crystal  symmetry  system  theory  result  expt.
hexagonal Ca3O4Zn  P-6m2  -  rigid-ion Morse (force field)  minimum optical phonon frequency ω_min at the Γ point (imaginary modes negative) -101.7 cm⁻¹  -
half-Heusler YNiBi  F-43m  -  revPBE  minimum optical phonon frequency ω_min at the Γ point (imaginary modes negative) 147.8 cm⁻¹  -
cubic Li3NbS4  P-43m  +1.5% biaxial strain in the (001) plane  optB88-vdW  minimum optical phonon frequency ω_min at the Γ point (imaginary modes negative) 97.43 cm⁻¹  -
wurtzite GaP  P63mc  -2.4% uniaxial strain along [0001]  PBEsol  minimum optical phonon frequency ω_min at the Γ point (imaginary modes negative) 68.49 cm⁻¹  -
zinc-blende SiGe  F-43m  -1.2% biaxial strain in the (110) plane  PBE+rVV10L  minimum optical phonon frequency ω_min at the Γ point (imaginary modes negative) 406.2 cm⁻¹  -
In6AsSb5  Cm  -  MACE-MPA-0 (machine-learned potential)  minimum optical phonon frequency ω_min at the Γ point (imaginary modes negative) 35.27 cm⁻¹  -
trigonal HgTe2Zn  P3m1  -  PBE  minimum optical phonon frequency ω_min at the Γ point (imaginary modes negative) 45.37 cm⁻¹  -
trigonal Cd2CuMgS4  P3m1  -  PET-OMat-S (machine-learned potential)  minimum optical phonon frequency ω_min at the Γ point (imaginary modes negative) 35.69 cm⁻¹  -
tetragonal HfN3RuW  I4mm  -  PET-OMat-S (machine-learned potential)  minimum optical phonon frequency ω_min at the Γ point (imaginary modes negative) -84.53 cm⁻¹  -
orthorhombic O4SiTi  Cmmm  -0.5% biaxial strain in the (001) plane  PBE  minimum optical phonon frequency ω_min at the Γ point (imaginary modes negative) 42.88 cm⁻¹  -
orthorhombic Hf4N5Nb  Immm  -  PET-OMat-S (machine-learned potential)  minimum optical phonon frequency ω_min at the Γ point (imaginary modes negative) 79.54 cm⁻¹  -
trigonal HgSeTeZn  P3m1  +1.5% biaxial strain in the (11-20) plane  PET-OMat-S (machine-learned potential)  minimum optical phonon frequency ω_min at the Γ point (imaginary modes negative) 29.13 cm⁻¹  -
hcp Ir  P63/mmc  -1% biaxial strain in the (0001) plane  r²SCAN  minimum optical phonon frequency ω_min at the Γ point (imaginary modes negative) 123.0 cm⁻¹  -
tetragonal SSeZn2  P-4m2  -  PBE  minimum optical phonon frequency ω_min at the Γ point (imaginary modes negative) 79.27 cm⁻¹; mean electronic dielectric constant ε_∞ 6.636; zero-frequency electronic refractive index (directional average) 2.576  -
B2 HfRu  Pm-3m  -3% biaxial strain in the (110) plane  PW91  minimum optical phonon frequency ω_min at the Γ point (imaginary modes negative) 158.9 cm⁻¹  -
cristobalite-type BO4P  -  -1.5% uniaxial strain along [110], other dimensions held  PBE  minimum optical phonon frequency ω_min at the Γ point (imaginary modes negative) 219.7 cm⁻¹; mean electronic dielectric constant ε_∞ 2.609; zero-frequency electronic refractive index (directional average) 1.615  unstrained BO4P (high-cristobalite type, I-4): refractive index = 1.597 (at 589 nm, mean index); unstrained BO4P (tetragonal I-4): electronic permittivity = 2.7 (single crystal, in the basal plane, 300 K, FTIR reflectivity)
Tl3AsSe3  R3m  +2% biaxial strain in the (10-10) plane  r²SCAN  minimum optical phonon frequency ω_min at the Γ point (imaginary modes negative) 20.90 cm⁻¹  -
cubic PbTiO3  Pm-3m  -  PBEsol  minimum optical phonon frequency ω_min at the Γ point (imaginary modes negative) -147.0 cm⁻¹; mean electronic dielectric constant ε_∞ 8.634; zero-frequency electronic refractive index (directional average) 2.938; refractive index difference n_e − n_o 0.000  PbTiO3 (P4mm): electronic permittivity = 6.25, refractive index = 2.6977 (at 589 nm)
hexagonal AlGeSr  P-6m2  -  PBEsol  minimum optical phonon frequency ω_min at the Γ point (imaginary modes negative) 54.81 cm⁻¹  -
trigonal GePb3Sn2  P3m1  -  PET-OMat-S (machine-learned potential)  minimum optical phonon frequency ω_min at the Γ point (imaginary modes negative) 18.06 cm⁻¹  -
tetragonal O6Pb2TiZr  P4/mmm  -  SevenNet-l3i5+D3(BJ) (machine-learned potential)  minimum optical phonon frequency ω_min at the Γ point (imaginary modes negative) -231.2 cm⁻¹  -
monoclinic MoNbSi6V  P2  -  SevenNet-l3i5 (machine-learned potential)  minimum optical phonon frequency ω_min at the Γ point (imaginary modes negative) 111.5 cm⁻¹  -
KScNb2O6  Amm2  -  MACE-MPA-0 (machine-learned potential)  minimum optical phonon frequency ω_min at the Γ point (imaginary modes negative) 42.73 cm⁻¹  -
KCu3O2  R-3m  -  SevenNet-l3i5 (machine-learned potential)  minimum optical phonon frequency ω_min at the Γ point (imaginary modes negative) 21.27 cm⁻¹  -